{"formula": "hexagonal Ce7Ni3", "sg": "P6_3mc", "xc": "HSEsol", "formation energy [eV per atom]": -0.2}
{"formula": "orthorhombic iron oxychloride", "sg": "Pmmn", "xc": "HSE06+D3", "spin moment at the Fe site [Bohr magnetons]": 3.92}
{"formula": "rhombohedral bismuth ferrite", "sg": "R3c", "xc": "PBE+D3", "isotropic shear modulus [GPa]": 36.4, "E_iso [GPa]": 98.3, "orientation-averaged Poisson's ratio": 0.349, "elastic tensor component C11 [GPa]": 213, "elastic tensor component C12 [GPa]": 126, "elastic tensor component C13 [GPa]": 54.7, "experimental value": "C11 215 GPa (by acoustic pump-probe spectroscopy, on a single crystal)"}
{"formula": "fluorite-type lead fluoride", "xc": "revPBE+D3", "remark": "of the electrons alone, at long wavelengths", "optical index n": 1.80, "optical anisotropy Δn": 0.000, "experimental value": "refractive index 1.7611 (at 632.8 nm, 293 K, prism refractometer)"}
{"formula": "TiS3", "sg": "P21/m", "xc": "SCAN", "remark": "without LO-TO splitting", "highest optical phonon frequency at Γ [cm^-1]": 563, "experimental value": "highest zone-centre phonon 556 cm⁻¹ (monoclinic, 300 K, Raman spectroscopy)"}
{"formula": "PbCl2-type thorium disulfide", "sg": "Pnma", "xc": "GGA-PBE", "lattice constant a [Å]": 7.279, "b [Å]": 4.300, "c lattice constant [Å]": 8.649, "experimental value": "a = 7.263, b = 4.267, c = 8.617 Å (diffraction, on the paper's own axes)"}
{"formula": "orthorhombic platinum silicide", "sg": "Pnma", "xc": "BLYP", "cell volume per atom [Å³ per atom]": 16, "experimental value": "volume 14.95 Å³/atom (diffraction)"}
{"formula": "Ru2MnGe", "sg": "Fm-3m", "xc": "LAK", "spin moment at the Mn site [Bohr magnetons]": 3.60, "experimental value": "ordered moment 3.8 μB (for Mn, neutron diffraction)"}
{"formula": "MgZn2-type GdRu2", "xc": "BEEF-vdW", "spin moment at the Gd site [Bohr magnetons]": 7.00, "spin moment at the Ru site [Bohr magnetons]": 0.20}
{"formula": "tetragonal Hg2Pt", "sg": "P4/mmm", "xc": "PBE+D3", "formation energy [eV per atom]": 0.0, "experimental value": "formation enthalpy -44.4 kJ/mol, or -0.1534 eV/atom (quoted)"}
{"formula": "orthorhombic Cs2CuNbSe4", "sg": "Fddd", "case": "geometry from r2SCAN plus rVV10 nonlocal correlation", "xc": "B3LYP", "computed smallest valence-to-conduction band separation at the same k-point [eV]": 3.31}
{"formula": "orthorhombic AgK2S4V", "sg": "Fddd", "xc": "optB86b-vdW", "lattice constant a [Å]": 5.751, "b [Å]": 12.776, "c lattice constant [Å]": 21.965, "experimental value": "a = 5.807, b = 12.939, c = 22.296 Å (diffraction, on the paper's own axes)"}